Simulation summary

MgTi2Nb (P4/mmm), (110) surface, 11.7 Å film by PBEsol -> theoretical E_gap 0.00 eV
PdTiZr (I4mm, no. 107), Sc-for-Ti substitution, sublattice concentration 1/9 by r2SCAN -> unit cell dimension a 3.222 Å, length of lattice vector c 10.52 Å, average distance from the dopant site to its 13 nearest neighbors 3.044 Å, per-atom volume change ΔV/V_0 1.008 %
delafossite AlCuO2 (R-3m, no. 166), W-for-Al substitution, sublattice concentration 1/13 by HLE16 -> M_tot per cell 2.999 μB, highest spin magnetic moment among all atomic sites 2.592 μB
Al6Ge2Rh (P-62m, no. 189) by PET-OMat-S (machine-learned potential) -> enthalpy of formation -0.24 eV/atom
Cu2PdPt, (110) thin film, ca. 8 Å thick, outermost copper exchanged for magnesium by PBEsol -> mean density of states in a window of roughly ±0.2 eV centred on E_F 0.405 states/eV per atom
Co2Sb3 (R-3c, no. 167) by r²SCAN+rVV10 -> theoretical E_gap 0.00 eV
Pd2Ni3 (R-3m), (10-11) surface, 9.0 Å film by r2SCAN -> mean density of states in a window of roughly ±0.2 eV centred on E_F 0.955 states/eV per atom, spin polarization ratio near the Fermi energy -61.10 %, highest spin magnetic moment among all atomic sites 0.953 μB
ordered Sn0.25Si0.25Ge0.5 (110) (Imm2, no. 44), film thickness: 11.8 Å, termination: H by HSEsol -> theoretical E_gap 1.46 eV
zinc-blende MgS by PBEsol0 -> average volume per atom 22.2 Å3/atom; vs measured: MgS (Fm-3m): volume 17.61 Å³/atom (diffraction)
TiMoPd6 (Pmm2), neutral Pd vacancy (site 4 of 4), 32-atom cell by HSE06 -> mean density of states in a window of roughly ±0.4 eV centred on E_F 0.514 states/eV per atom
ordered LaCu4Al0.5In0.5 (Immm, no. 71) by r2SCAN -> enthalpy of formation -0.25 eV/atom
pyrite-type O2Ru, Ni-for-Ru substitution, sublattice concentration 1/16 by OFR2 (remark: doubtful: it includes the strain energy of another functional's geometry) -> substitution energy E_sub 0.94 eV